{"formula": "orthorhombic In4NiSr", "sg": "Cmcm, #63", "xc": "DFT (PBE)", "a-axis length [Å]": 4.549, "lattice parameter b [Å]": 17.26, "lattice parameter c [Å]": 7.398}
{"formula": "8H-zinc(II) sulfide", "case": "at 4 GPa", "xc": "HSE06@PBE", "theoretical band gap [eV]": 3.67, "measured": "ZnS (8H, P63mc) at ambient pressure: band gap = 3.83 eV"}
{"formula": "rhombohedral ordered In0.5Ga0.5N", "sg": "R-3m, #166", "xc": "DFT (PBEsol)", "theoretical band gap [eV]": 0.51, "measured": "In0.5Ga0.5N (alloy, wurtzite, P63mc): band gap = 1.75 eV (film, 295 K, optical absorption)"}
{"formula": "Hf3S4Se2", "case": "2D sheet", "xc": "HSE06@PBE", "theoretical band gap [eV]": 1.84}
{"formula": "cubic Sb (elemental antimony)", "sg": "Pm-3m, #221", "xc": "PET-OMat-S (machine-learned potential)", "average volume per atom [Å³/atom]": 29.6, "measured": "volume = 31.55 Å³/atom (diffraction)"}
{"formula": "monoclinic SnHfS4", "sg": "C2/m, #12", "xc": "DFT-LDA", "ΔH_f [eV per atom]": -1.20}
{"formula": "tetragonal ordered CdSe0.8Te0.2", "sg": "I-4m2, #119", "xc": "Stillinger-Weber (force field)", "K_0 [GPa]": 50}
{"formula": "epsilon-dititanium nitride", "sg": "P4_2/mnm, #136", "case": "+3% uniaxial strain along [100], other dimensions held", "xc": "DFT (PBE)", "N(E) within ~0.2 eV of E_F [states/eV per atom]": 0.507, "strain energy E_s [meV/atom]": 9.996, "applied uniaxial stress (σ > 0 for tension) [GPa]": 8.352}
{"formula": "rhombohedral LiBrF6", "sg": "R-3, #148", "xc": "vdW-DF-C09", "remark": "doubtful: it relaxed to a cell whose proportions differ from the given one's by over 8%", "average volume per atom [Å³/atom]": 13.4}
{"formula": "tetragonal ordered In0.25Ga0.75N", "sg": "P-4m2, #115", "case": "+1.2% biaxial strain in the (001) plane", "xc": "DFT (PBEsol)", "a-axis length [Å]": 3.295, "lattice parameter c [Å]": 9.163, "ρ [g/cm^3]": 6.345, "average nearest-neighbor distance [Å]": 1.986, "smallest first-neighbour distance of nitrogen [Å]": 1.963, "longest N bond length in the first coordination shell [Å]": 2.135}
{"formula": "OsFe3B4", "sg": "Pm", "case": "+2% biaxial strain in the (001) plane, other dimensions held", "xc": "DFT (PBE)", "remark": "doubtful", "strain energy E_s [meV/atom]": 12.86}
{"formula": "orthorhombic CuCsS2", "sg": "Cmcm, #63", "xc": "DFT (PBEsol)", "remark": "without LO-TO splitting", "ω_max(Γ) [cm⁻¹]": 401}
{"formula": "cubic ZnTlY3P4", "sg": "P-43m, #215", "xc": "BLYP", "m_e* [m₀]": 0.74}
{"formula": "hexagonal ordered W0.5Mo0.5Te2", "sg": "P-6m2, #187", "xc": "GW (G0W0 from PBE)", "theoretical band gap [eV]": 1.09}
{"formula": "tetragonal TeMoO6", "sg": "P4mm, #99", "xc": "DFT (PBEsol)", "K_0 [GPa]": 181}
{"formula": "MgCdS2", "sg": "P3m1", "xc": "DFT-LDA", "a-axis length [Å]": 4.037, "lattice parameter c [Å]": 6.519, "ρ [g/cm^3]": 3.625, "average nearest-neighbor distance [Å]": 2.446}
{"formula": "monoclinic Al6TaTi", "sg": "C2/m, #12", "case": "-2% biaxial strain in the (001) plane", "xc": "PET-OMat-S (machine-learned potential)", "average volume per atom [Å³/atom]": 15.5}
{"formula": "tetragonal In2Te5 (diindium pentatelluride)", "sg": "I4/m, #87", "xc": "DFT (PBEsol)", "lowest optical phonon frequency at Γ (imaginary shown as negative) [cm⁻¹]": 38.77}
{"formula": "PtNiGe2", "sg": "Pmc21", "case": "+2% uniaxial strain along [001]", "xc": "DFT (PBE)", "average volume per atom [Å³/atom]": 15.4}
{"formula": "ZrSi5N8", "sg": "R-3m", "xc": "GFN1-xTB (tight binding)", "remark": "doubtful", "m_e* [m₀]": 2.59}
{"formula": "orthorhombic ordered MoS1.5Se0.5", "sg": "Pmm2, #25", "xc": "HSE06 hybrid DFT", "theoretical E_g (direct) [eV]": 1.698}
{"formula": "hexagonal NiCrAs", "sg": "P-62m, #189", "case": "-0.75% uniaxial strain along [11-20]", "xc": "DFT-LDA", "net magnetic moment μ [μB/atom]": 0.41, "measured": "NiCrAs (P-62m): net moment = 0.37 μB/atom (at 4.2 K, from magnetisation, by an Arrott plot, on a polycrystal)"}
{"formula": "AlB2-type scandium diboride", "sg": "P6/mmm, #191", "xc": "DFT-LDA", "N(E) within ~0.2 eV of E_F [states/eV per atom]": 0.309, "Fermi-surface average of v_F [10⁵ m/s]": 5.995}
{"formula": "rhombohedral ZnSiN2 (zinc silicon nitride)", "sg": "R-3m, #166", "case": "-2% biaxial strain in the (0001) plane", "xc": "HSE06@PBE", "theoretical E_g (direct) [eV]": 4.402}